tetragonal perovskite barium titanium oxide, -2% uniaxial strain along [100] by r2SCAN (remark: without LO-TO splitting) → highest phonon wavenumber at q = 0 (without LO–TO splitting) 571 1/cm [measured: unstrained BaTiO3 (P4mm): highest zone-centre phonon 519 cm⁻¹ (polycrystal, Raman)]